Crystal  Symmetry  System  Method  Remark  Result  observed
Cu6SeS3Cl4  R3  -  r2SCAN meta-GGA  -  theoretical energy band gap 0.00 eV  -
MgSn4Te5  R-3m  (11-20) surface, 4.4 Å film  r2SCAN meta-GGA  -  theoretical energy band gap 1.54 eV  -
Zr8Cu  I4/mmm  (001) surface, 8.4 Å film  r2SCAN meta-GGA  -  E_surf 1.47 J m⁻²  -
VCo2Ga  Fm-3m  -  DFT (PBEsol)  -  net magnetic moment μ 0.50 μB/atom  saturation moment per atom = 0.5 μB (2 K, vibrating sample magnetometry)
H3CdSI3  P1  -  PET-OMAD-S+D3(BJ) (machine-learned potential)  -  lowest q = 0 optical phonon frequency ν_opt (minus sign if imaginary) 31.40 1/cm  -
AlNb2Zr  P4/mmm  tin atom occupying an aluminum lattice site, site fraction 1/8  DFT-LDA  -  N(E) within ~0.4 eV of EF 0.944 states/eV per atom  -
orthorhombic NbSrO3  -  (001) slab, 11.3 Å thick  r2SCAN+D3(BJ)-ATM  -  N(E) within ~0.2 eV of EF 0.405 states/eV per atom  -
Zn3BeSeTe3  Cm  (010) slab, 10.3 Å thick  DFT (PBEsol)  -  E_surf 0.30 J m⁻²  -
WAl3  Fmmm  -  DFT (PBEsol)  -  N(E) within ~0.4 eV of EF 0.650 states/eV per atom  -
Zn6Y2Ge3  P31m  -  HSE06 hybrid DFT  -  N(E) within ~0.4 eV of EF 0.135 states/eV per atom  -
Al4Ga2N3P3  P3m1  indium atom occupying a gallium lattice site (4-fold site), site fraction 1/8  DFT (PBEsol)  -  theoretical gap between the highest occupied and lowest unoccupied levels 0.000 eV  -
WHgO4  C2/c  -  DFT (PBEsol)  -  theoretical largest spacing between adjacent energy levels near the Fermi level 2.244 eV; theoretical gap between the highest occupied and lowest unoccupied levels 2.244 eV  -
HgSbP  P3m1  -  r2SCAN meta-GGA  doubtful: it relaxed to a cell whose proportions differ from the given one's by over 8%  N(E) within ~0.2 eV of EF 0.251 states/eV per atom; mean Fermi velocity ⟨vF⟩ 8.263 10⁵ m/s  -
Ir3Si  I4/mcm  bismuth atom occupying an iridium lattice site (12-fold site), site fraction 1/24  r2SCAN meta-GGA  -  lattice parameter a 5.323 Å; c-axis length 7.936 Å; ⟨dNN⟩ (dopant site, 12-fold coordination) 2.830 Å; change in average atomic volume 2.466 %  -
Rh6Hf2C  Fm-3m  -  r2SCAN meta-GGA  -  N(E) within ~0.2 eV of EF 0.653 states/eV per atom  -
InZnSr4  P4/mmm  -  DFT (PBEsol)  -  N(E) within ~0.2 eV of EF 0.756 states/eV per atom  -
Mo2ZrO8  C2/m  scandium atom occupying a zirconium lattice site, site fraction 1/4  DD-r2SCANH  doubtful: the k-mesh, or the interpolation on it, may be too coarse  theoretical largest spacing between adjacent energy levels near the Fermi level 4.505 eV; theoretical gap between the highest occupied and lowest unoccupied levels 0.714 eV  -
CuLiNaF6  P312  (11-20) slab, 10.1 Å thick  r2SCAN meta-GGA  -  theoretical energy band gap 0.00 eV  -
ZrHfS2Te2  C2/m  -  r2SCAN+D3(BJ)  -  ΔHf -1.42 eV/atom  -
monoclinic CaC2-III  -  -  HSE06 hybrid DFT  -  lattice parameter a 7.199 Å; lattice constant b 3.834 Å; c-axis length 7.378 Å  a = 7.226, b = 3.853, c = 7.376 Å (X-ray powder diffraction refinement, on the paper's own axes)
VTiTa3C5  I4mm  (110) slab, 4.4 Å thick  r2SCAN meta-GGA  -  E_surf 1.82 J m⁻²  -
La2Sr  P-3m1  (10-10) slab, 9.8 Å thick  DFT (PBEsol)  -  vacuum work function 2.90 eV  -
KH3Cu2P2O8F2  C2/m  neutral O vacancy (site 3 of 3), 36-atom cell  r2SCAN+D3(BJ)-ATM  -  total spin magnetic moment of the cell 4 μ_B; largest local magnetic moment (spin contribution) 0.752 μ_B  -
K2Sb2SeTe3  P1  neutral antimony vacancy (site 1 of 2), supercell size: 32 atoms, reference: pure elements  DFT-LDA  -  formation energy 1.81 eV  -
Fe6GeSi  P4/mmm  -  r2SCAN meta-GGA  -  N(E) within ~0.4 eV of EF 0.471 states/eV per atom; spin polarisation near the Fermi level -6.69 %; largest local magnetic moment (spin contribution) 2.717 μ_B  -
CdSiSb2  -  (110)-cut slab, film thickness ~9 Å, plane indexed on the ordered lattice, Bi replacing the outermost Sb atoms  HSE06 hybrid DFT  -  electron affinity 4.08 eV  -
TaS2  R-3m  indium atom occupying a tantalum lattice site, doped with 8.33% indium  OFR2  doubtful: the cells may differ in a second way, such as a distortion that only some of them made, so their differences needn't come from the stated change  N(E) within ~0.4 eV of EF 0.313 states/eV per atom  -
wolframite NbInO4  -  arsenic atom occupying a niobium lattice site, site fraction 1/4  PET-OMat-S (machine-learned potential)  -  substitutional energy 5.32 eV  -
SrLa2SnO6  P21/c  (001) surface, 9.0 Å film  HSE06 hybrid DFT  -  theoretical energy band gap 3.43 eV  -
ZnSnPSb  Cc  (010) surface, 4.2 Å film  r2SCAN+SOC  doubtful: it includes the strain energy of another functional's geometry  E_surf 0.51 J m⁻²  -
BiLi2CsBr6  R-3  (11-20) slab, 6.9 Å thick  HISS  -  theoretical smallest direct gap 4.418 eV  -
CeRuSn  C2/m  (010) surface, 7.1 Å film  HSE06 hybrid DFT  -  N(E) within ~0.2 eV of EF 0.606 states/eV per atom  -